Calculated properties

With r2SCAN, we obtain for KSc4S6 in P2/m (no spin) an E_f of -2.1 eV per atom.
With HSE06, we obtain for Co₇CaF₁₆ in #97 an E_f of -2.6 eV per atom.
Calculations on AgCa₄LiAs₂Se₂ in #59 with HSE06 yield an E_f of -1.5 eV per atom.
Calculations on 5H-barium iridate in #12 with r2SCAN yield an E_f of -1.8 eV per atom.
With HSEsol, we obtain for Ca2ZnN2 in I4/mmm an E_f of -0.8 eV per atom. Experiment gives it a formation enthalpy of -379 kJ/mol (298 K, calorimetry).
With r2SCAN+rVV10, we obtain for ordered Ba₀.₅Sr₀.₅SiN₂ in #57 an E_f of -1.4 eV per atom.
With r2SCAN+rVV10, we obtain for GaZnBa₃ in #63 an E_f of -0.3 eV per atom.
With r2SCAN, we obtain for Hf₃CBi₂N in #160 an E_f of -0.9 eV per atom.
Calculations on aluminium carbide in #167 with r2SCAN yield an E_f of 0.1 eV per atom. Measurements on Al4C3 (R-3m) find a formation enthalpy of -51.6 kcal/mol (298 K).
With r2SCAN, we obtain for Zr₄Hf₃Au₂N₆ in #166 an E_f of -1.6 eV per atom.
Calculations on Mn₇Y₈TlO₂₄ in #2 with r2SCAN+U yield an E_f of -2.9 eV per atom.
With r2SCAN, we obtain for InHfB in #187 an E_f of -0.6 eV per atom.
With r2SCAN, we obtain for ordered LiBaSr₀.₅Ca₀.₅SiN₃ in #15 an E_f of -1.1 eV per atom.
Calculations on RhSrGe₃ in #129 with r2SCAN yield an E_f of -0.4 eV per atom.
With r2SCAN, we obtain for Sn₃InNi₄ in #59 an E_f of -0.2 eV per atom.
Calculations on Al₂Tb₃Pr₃Br₆ in #69 with r2SCAN+rVV10 yield an E_f of -1.4 eV per atom.